First-principles data

Formula & Space group & System & Functional & Remark & Calculated bandgap [eV] & observed \\
\hline
zincblende magnesium telluride & - & - & HSE06 & - & 3.26 & band gap 3.6 eV \\
TiLi2Na2O4 & C2/m & - & HSE06 & - & 4.15 & - \\
Ta2Ag4AsPO12 & P1 & - & HSE06 & - & 3.46 & - \\
BaLi4Sb2 & R-3m & - & SCAN+rVV10 & - & 0.80 & - \\
IrCrTa2 & P4/mmm & biaxial ε∥ = -2.4%, (001) plane & PBEsol & - & 0.00 & - \\
IrTaSi & F-43m & -1.5% [111] uniaxial strain & DSH & - & 1.25 & - \\
B2CS & I-42d & - & SCAN & - & 1.63 & - \\
Ta4P4TeSe3 & C2 & - & HSE06 & - & 0.00 & - \\
Sn2PbSSe2 & P-3m1 & - & TM & doubtful: the cell isn't fully relaxed & 0.00 & - \\
ZnAgKSeS & P-1 & cell parameters taken from KAgCdSeS & HSE06 & doubtful: it relaxed to a cell whose proportions differ from the given one's by over 8% & 2.67 & - \\
HfNbO4 & I41md & - & HSE06 & doubtful: the run may have ended in a false, metastable or unconverged electronic or spin state & 0.00 & - \\
Sn2TaTi3 & P-3m1 & - & HSE06 & - & 0.00 & - \\
AlCu5 & P-62m & - & LDA+SOC & - & 0.00 & - \\
BiKSe2 & R3m & P = 3 GPa & HSE06 & - & 1.71 & BiKSe2 (R-3m) at ambient pressure: band gap 1.09 eV (powder, diffuse reflectance) \\
magnesium niobate & C2/m & - & HSE06 & - & 5.49 & MgNb2O6 (Pbcn): optical gap 4.2 eV (single crystal, 15 K, optical absorption edge) \\
ScGeO & P4/nmm & - & HSE06 & - & 0.00 & - \\